First-principles data

Compound & Symmetry & System & Theory & Remark & Result & experiment \\
\hline
PbMoF₆ & R3̄m & constrained to the BaMoF₆ lattice & PET-OMat-S (machine-learned potential) & without LO-TO splitting & highest zone-center phonon 537 cm-1 & - \\
WMoS₄ & P6̄m2 & ε_biax = +3% in the (0001) plane & vdW-DF3-opt2 & - & energy relative to the unstrained cell 26.21 meV/atom; mean in-plane stress, positive in tension 7.708 GPa & - \\
alpha-SnSe & Pnma & +2.25% shear strain between [010] and [100] & HSE06 & doubtful: the cell may not be fully relaxed & calculated smallest direct gap 1.334 eV & unstrained SnSe (orthorhombic (GeS-type, Pnma)): smallest direct gap = 1.07 eV (single crystal, 20 K, photoreflectance) \\
AgLiSn₂Br₆ & R3 & - & r2SCAN & without LO-TO splitting & highest zone-center phonon 213 cm-1 & - \\
C₄Nb₇Mo & P3m1 & - & r2SCAN & - & density of states within about 0.4 eV of the Fermi level 0.415 states/eV per atom; highest zone-centre vibration of the computed cell 642.0 cm⁻¹; energy of mixing from CMo2 and CNb2 in the P-3m1 structure -6.269 meV/atom & - \\
Zn₃Cd₂In₂S₈ & F222 & - & r2SCAN & - & electron effective mass 0.19 m_e & - \\
Ba₂HgO₃ & R3̄m & - & LDA & doubtful: it includes the strain energy of another functional's geometry & formation energy -2.15 eV/atom & - \\
ZnPt₂In & Cmcm & - & r2SCAN+D3(BJ)+SOC & - & density of states within about 0.2 eV of the Fermi level 0.243 states/eV per atom & - \\
LaY₂Sn & P4/mmm & - & PBEsol & - & bulk modulus 41 GPa & - \\
Zr₃N₂ & R3̄m & constrained to the Ti₃N₂ lattice & PBEsol & - & lowest optical phonon at the zone centre (negative if imaginary) 163.8 cm⁻¹ & - \\
Ga₄Al₃PAs₆ & R3m & - & PBEsol & without LO-TO splitting & highest zone-center phonon 403 cm-1 & - \\
ZnSnP₂ & P4̄m2 & under 4 GPa & LDA & - & volume 20.6 Å³/atom & - \\